{"formula": "cubic perovskite MnTlCl₃", "sg": "Pm3̄m", "case": "transition: Néel", "xc": "PBE force theorem, mean field", "MFA Néel temperature from force-theorem J_ij [K]": 651}
{"formula": "CeSi₂", "sg": "I4₁/amd", "xc": "BEEF-vdW", "remark": "the magnetic order is undecided", "maximum atomic magnetic moment μ_max [μB]": 0.54, "saturation magnetic polarisation J_s [T]": 0.12, "magnitude of the spin polarization at the Fermi level [%]": 45, "magnetic energy difference ΔE = E_other − E_FM (lowest-energy other order) [meV per magnetic atom]": 2}
{"formula": "InCsO₂", "sg": "P4/nmm", "xc": "DFT (r2SCAN)", "crystallographic density D_x [g/cm³]": 5.71, "energy relative to competing phases [meV atom⁻¹]": 53, "cohesive energy [eV/atom]": 3.82}
{"formula": "NiNaAsO₄", "sg": "R3̄", "xc": "r2SCAN+rVV10", "volume per atom [Å3/atom]": 13.1}
{"formula": "Zr2ZnGa7", "sg": "Imm2", "case": "no spin", "xc": "DFT (PBE)", "crystallographic density D_x [g/cm³]": 6.80, "cohesive energy [eV/atom]": 3.55, "density of states at the Fermi level [per eV per atom]": 0.31}
{"formula": "MnBiSe₂Br", "sg": "Pnma", "xc": "r2SCAN+rVV10", "crystallographic density D_x [g/cm³]": 6.53, "energy relative to competing phases [meV atom⁻¹]": -12, "cohesive energy [eV/atom]": 3.36}
{"formula": "CrAgF₅", "sg": "P1̄", "xc": "r2SCAN+U", "crystallographic density D_x [g/cm³]": 4.59, "energy relative to competing phases [meV atom⁻¹]": 14}
{"formula": "MgS2O7", "sg": "P-1", "xc": "DFT (r2SCAN)", "volume per atom [Å3/atom]": 13.5}
{"formula": "Co₄Fe₂TiSc", "sg": "P4/mmm", "xc": "DFT (r2SCAN)", "formation enthalpy [eV/atom]": -0.25}
{"formula": "ReFe₂Cl₁₀", "sg": "C2/m", "xc": "r2SCAN+U+rVV10", "remark": "the magnetic order is undecided", "magnetic moment [μB/atom]": 0.54}
{"formula": "Ag2FeO2", "sg": "P-3m1", "xc": "DFT (r2SCAN)", "formation enthalpy [eV/atom]": -0.87}
{"formula": "Sn₅Ir₆B₂", "sg": "P6̄2m", "xc": "DFT (PBE)", "volume per atom [Å3/atom]": 16.9, "experimental value": "volume 16.18 Å³/atom (diffraction)"}
{"formula": "LiF", "sg": "Fm3̄m", "xc": "DFT-LDA", "formation enthalpy [eV/atom]": -3.18, "experimental value": "formation enthalpy -3.197 eV/atom (298 K, NIST-JANAF thermochemical tables)"}
{"formula": "P₄S₃Br₂", "sg": "C2", "xc": "r2SCAN+D4", "volume per atom [Å3/atom]": 29.1}
{"formula": "FeSi-type GaPt", "xc": "DFT (r2SCAN)", "crystallographic density D_x [g/cm³]": 14.77, "cohesive energy [eV/atom]": 4.94, "density of states at the Fermi level [per eV per atom]": 0.21}
{"formula": "AlLiK₂F₆", "sg": "P3̄m1", "xc": "r2SCAN0", "magnetic moment [μB/atom]": 0.00}